{"formula": "wolframite InTaO4", "sg": "P2/c", "xc": "HSE06@PBE", "calculated E_g [eV]": 5.43}
{"formula": "LiNbO3", "sg": "C2/m", "xc": "GGA-PBEsol", "calculated E_g [eV]": 3.62, "experiment": "LiNbO3 (R3c): optical gap 3.8 eV (single crystal, approximate, absorption edge at 330 nm)"}
{"formula": "orthorhombic iron ditelluride(010)", "case": "d_slab = 12.3 Å", "xc": "GGA-PBE", "remark": "doubtful", "calculated E_g [eV]": 0.00, "experiment": "bulk FeTe2 (marcasite, Pnnm): band gap 0.92 eV (polycrystal, thermal gap, from data above 600 K)"}
{"formula": "HfNi2Sb", "sg": "P63/mmc", "xc": "WC", "calculated E_g [eV]": 0.00}
{"formula": "CoNiPt", "case": "(001)-cut slab, ~13 Å slab cut parallel to {0001} of the hexagonal parent structure, with Au occupying the outermost Pt sites", "xc": "GGA-PBE", "calculated E_g [eV]": 0.00}
{"formula": "ordered Al1.5In0.5S3", "sg": "R3", "xc": "HSE06@PBE", "calculated E_g [eV]": 3.13}
{"formula": "CsInTe3", "sg": "P21/c", "xc": "HSE06@PBE", "calculated E_g [eV]": 1.75}
{"formula": "CoNi2Si6", "sg": "P-3m1", "xc": "revPBE", "calculated E_g [eV]": 0.00}
{"formula": "AgLi", "case": "(001)-cut slab, around 9 angstroms thick, outermost silver swapped out for zinc", "xc": "GGA-PBE", "calculated E_g [eV]": 0.00}
{"formula": "dhcp silver(0001)", "case": "d_slab = 11.7 Å", "xc": "WC", "calculated E_g [eV]": 0.00, "experiment": "bulk Ag (phase not stated): band gap 0 eV (a metal, no gap)"}
{"formula": "OsRuP4", "sg": "P21/c", "xc": "GLLB-SC", "calculated E_g [eV]": 1.04}
{"formula": "Sn2Ge2S4TeSe3", "case": "sheet", "xc": "rev-vdW-DF2", "calculated E_g [eV]": 0.00}
{"formula": "BGaP2(11-20)", "sg": "P3m1", "case": "d_slab = 5.2 Å", "xc": "RPBE", "remark": "doubtful: the gap is so narrow that the bands may be crossed or inverted", "calculated E_g [eV]": 0.06}
{"formula": "GaAlO3", "sg": "R3c", "xc": "PBE+D3", "calculated E_g [eV]": 3.90, "experiment": "GaAlO3 (alloy, R-3c): band gap 6.45 eV (film, XPS energy-loss onset)"}
{"formula": "TiVO4", "sg": "Cmmm", "xc": "DFT-LDA", "calculated E_g [eV]": 0.00}
{"formula": "GeHfN8Si4", "sg": "I-4", "xc": "GGA-PBE", "calculated E_g [eV]": 2.55}
{"formula": "wurtzite boron phosphide", "xc": "GGA-PBE", "calculated E_g [eV]": 1.00, "experiment": "BP (F-43m): band gap 2.1 eV"}
{"formula": "IGZO", "sg": "R3m", "xc": "GGA-PBEsol", "calculated E_g [eV]": 1.00, "experiment": "InGaZnO4 (R-3m): band gap 3.27 eV (powder, optical gap)"}
{"formula": "lead zirconate", "sg": "P4mm", "xc": "GGA-PBE", "calculated E_g [eV]": 2.23}
{"formula": "selenium", "sg": "C2", "xc": "HSE03", "calculated E_g [eV]": 0.89, "experiment": "Se (trigonal): band gap 1.8 eV (300 K, direct)"}
{"formula": "AgH4NaPd", "sg": "I-4m2", "xc": "HSE06@PBE", "calculated E_g [eV]": 0.95}
{"formula": "As7Ga2In6N", "sg": "Pm", "xc": "GGA-PBEsol", "calculated E_g [eV]": 0.00}
{"formula": "HfSnSeS3", "case": "sheet", "xc": "SCAN", "remark": "doubtful: the gap is so narrow that the bands may be crossed or inverted", "calculated E_g [eV]": 0.14}
{"formula": "ScInN2", "sg": "P4/mmm", "case": "(110) surface, 11.5 Å film", "xc": "GGA-PBE", "calculated E_g [eV]": 0.00}
{"formula": "PdSeTe(11-20)", "sg": "P3m1", "case": "d_slab = 7.9 Å", "xc": "GGA-PBEsol", "calculated E_g [eV]": 0.00}
{"formula": "BAlAsBi", "sg": "R3m", "xc": "HSE06@PBE", "calculated E_g [eV]": 0.90}
{"formula": "R-niobium pentoxide", "sg": "C2/m", "xc": "GGA-PBEsol", "calculated E_g [eV]": 2.12, "experiment": "Nb2O5 (Pbam): band gap 3.35 eV (powder, diffuse reflectance)"}
{"formula": "SnSSe", "sg": "P3m1", "case": "sheet, 4 layers", "xc": "LDA (VWN)", "calculated E_g [eV]": 0.63, "experiment": "SnSSe (alloy, P-3m1): band gap 1.59 eV (nanostructure, diffuse reflectance)"}
{"formula": "anatase-type tin dioxide(001)", "case": "d_slab = 20.8 Å", "xc": "LAK", "calculated E_g [eV]": 0.42, "experiment": "bulk SnO2 (rutile, P42/mnm): band gap 3.7 eV (0 K)"}
{"formula": "M'-yttrium tantalate", "xc": "HSE06@PBE", "calculated E_g [eV]": 5.94, "experiment": "optical gap 5.1 eV (at an unstated temperature, from absorption and luminescence, on a powder)"}
{"formula": "rock salt hafnium nitride(110)", "case": "d_slab = 7.9 Å", "xc": "GGA-PBE", "calculated E_g [eV]": 0.00, "experiment": "bulk HfN (Fm-3m): band gap 0 eV (a metal, no gap)"}
{"formula": "zinc telluride", "xc": "DFT-LDA", "calculated E_g [eV]": 1.15, "experiment": "band gap 2.3 eV (bulk)"}